Compound  Space group  Case  Method  Remark  Cell volume per atom [A^3/atom]  experiment
orthorhombic Ni2 Pd1  Immm, no. 71  -  PBEsol  -  12  -
rhombohedral Ag2 Al1 Co1  R-3m, no. 166  -  EAM (force field)  -  15  -
Sn3Si  P-4m2  -  RPBE  -  33  -
rhombohedral Ga1 In1 S1 Se1  R3m, no. 160  -  r²SCAN+D3(BJ)  -  25  -
orthorhombic Co1 Ru7  Pmmm, no. 47  -  SevenNet-l3i5 (machine-learned potential)  -  14  -
orthorhombic C4 Ti2 V1 Zr1  Pmmm, no. 47  -1.2% biaxial strain in the (001) plane  PET-MAD-S 1.6 (machine-learned potential)  -  10  -
tetragonal C1 Ge1 Si2  I-42d, no. 122  -  r²SCAN  -  15  -
willemite-II Si3N4  -  -0.5% biaxial strain in the (001) plane  MACE-MPA-0 (machine-learned potential)  -  10  unstrained Si3N4 (P63/m): volume = 10.39 Å³/atom (200 K, diffraction)
tetragonal Ca2 O6 Sn1 Ti1  I4/m, no. 87  -  rigid-ion Morse (force field)  -  12  -
trigonal Pt1 S2 Se2 Sn1  P3m1, no. 156  -  rev-vdW-DF2  -  22  -
Al2SeS  P3m1  +4.5% biaxial strain in the (0001) plane  r²SCAN+D3(BJ)  -  25  -
monoclinic Cr1 F6 Fe1 Na2  C2/m, no. 12  -  CHGNet 0.3.0 (machine-learned potential)  -  12  -
rhombohedral Cd1 Te2 Zn1  R3m, no. 160  at 1 GPa  bond-order (force field)  -  30  -
orthorhombic Hg5 S2 Se2 Te1  Imm2, no. 44  Imm2 order with 29% unlike pairs  PBEsol  -  29  -
monoclinic O8 Ti3 W1  C2/m, no. 12  +1.5% biaxial strain in the (010) plane  LDA  doubtful  11  -
CoAgGa  P3m1  spins alternating (10-10) planes  PBE  -  15  -
rhombohedral B5 N4 P1  R3m, no. 160  -  GFN1-xTB (tight binding)  -  7  -
orthorhombic Ba3 O9 Ti2 Zr1  Cmmm, no. 65  -0.8% uniaxial strain along [100]  PET-OMAD-S (machine-learned potential)  -  13  -
PtCoO2  R-3m  -  PW91  -  11  -
trigonal Fe2 Mn1 Ni9  P-3m1, no. 164  -  PBE  -  11  -
wurtzite MgSe  P63mc  -  PET-OMat-S (machine-learned potential)  -  27  -
monoclinic Al1 Ga3 N4  Cm, no. 8  +2.4% uniaxial strain along [001]  PET-OMAD-S (machine-learned potential)  -  11  -
rhombohedral Hg4 Se5 Zn1  R3m, no. 160  -0.5% biaxial strain in the (0001) plane  Stillinger-Weber (force field)  -  27  -
MoP  I41md  -  PBEsol  -  14  MoP (P-6m2): volume = 14.35 Å³/atom (diffraction)
InGa4AlP6  Cm  +1.5% biaxial strain in the (100) plane  GFN1-xTB (tight binding)  -  23  -
trigonal Cu1 In1 O2  P3m1, no. 156  -  PET-OMAD-S (machine-learned potential)  -  14  Cu1 In1 O2 (R-3m): volume = 13.60 Å³/atom (diffraction)
monoclinic Ga1 In1 P1 Sb1  C2/m, no. 12  -  PET-OMat-S (machine-learned potential)  -  23  -
SnSi3O8  Cmmm  -  PBEsol  -  9  -
hexagonal Al1 Be1  P-6m2, no. 187  -  SevenNet-0 (machine-learned potential)  -  13  -
monoclinic Br4 Ca1 Cd1  P2/m, no. 10  -  PBE+D3(BJ)  -  30  -
PbZrO3  Amm2  -  LDA  -  14  volume = 14.36 Å³/atom (diffraction)
rhombohedral B2 N1 P1  R3m, no. 160  -  PBE  -  9  -